Simulation summary

(110) TaV₂Ru surface (space group F-43m, no. 216), 4.3 Å film by HSE06 -> calculated electronic band gap 0.00 eV
ZrTiSn (space group I4/mmm, no. 139) by HSE06 (remark: doubtful: it includes the strain energy of another functional's geometry) -> formation energy -0.56 eV atom⁻¹
Co₂Al₃ (space group I4/mmm, no. 139) by r²SCAN -> average DOS within approximately ±0.2 eV of the Fermi level 0.267 states/eV per atom, electron spin polarization in an energy window around E_F 54.54 %, G_H 91.46 GPa, aggregate Young's modulus Y (VRH) 230.6 GPa, second-order elastic constant C11 251.9 GPa, second-order elastic constant C12 124.7 GPa
BaAgGa₃ (space group I4mm, no. 107), neutral antisite gallium on the silver sublattice, 25-atom cell by r²SCAN -> average DOS within approximately ±0.4 eV of the Fermi level 0.394 states/eV per atom
L12 TaRh₃ by PET-OMAD-S (machine-learned potential) -> average volume per atom 14.2 Å^3/atom; vs measured: volume 14.38 Å³/atom (diffraction)
Mg₂Rh₃In (space group Cmmm, no. 65) by PET-OMat-S (machine-learned potential) -> bulk elastic modulus 126 GPa
BaRh₂Si₉ (space group P-1, no. 2), neutral hydrogen interstitial, 48-atom cell, from the pure elements by optB88-vdW (remark: doubtful: it includes the strain energy of another functional's geometry) -> ΔE_f 0.66 eV
(100) Sr₂As surface (space group I4/mmm, no. 139), 11.9 Å film by BEEF-vdW (remark: doubtful: it includes the strain energy of another functional's geometry) -> surface energy 0.47 J m⁻²
dinickel germanide (Ni₂Ge) (space group P-62m, no. 189), germanium-site aluminum (site 1 of 2), 1 in 9 by r²SCAN -> substitution energy E_sub -0.34 eV
(010) La₂PdGe₂ surface (space group C2/m, no. 12), 6.6 Å film by r²SCAN -> WF 3.29 eV
CdI2-type SiS2 (space group P-3m1), Nb substituting for Si, 1 in 9 by r2SCAN+D3(BJ) -> total spin magnetic moment of the cell 1 μB, largest local magnetic moment (spin contribution) 0.513 μB
YPdAs (space group Pnma), (100) surface, 10.4 Å film by HSE06 (remark: doubtful: it includes the strain energy of another functional's geometry) -> surface energy 1.45 J m⁻²
ZrTiSnS6 (space group P3m1), neutral Ti vacancy, 36-atom cell by r2SCAN+rVV10 (remark: doubtful: the moment doesn't fit the electron count, so bands are partly filled on this k-mesh) -> total spin magnetic moment of the cell 0.667 μB, largest local magnetic moment (spin contribution) 0.125 μB
ordered In₀.₂Al₀.₈N (space group Imm2, no. 44), neutral antisite indium on the aluminum sublattice (site 1 of 2), 50-atom cell, from the pure elements by r2SCAN+D4 (remark: doubtful: it includes the strain energy of another functional's geometry) -> ΔE_f 3.47 eV
(110) Ir₃CuAl₄ surface (space group P4/mmm, no. 123), 8.4 Å film by GGA-PBEsol -> surface energy 1.95 J m⁻²
Ir3Co (space group R-3m), (11-20) surface, 6.7 Å film by PBEsol+SOC -> WF 4.78 eV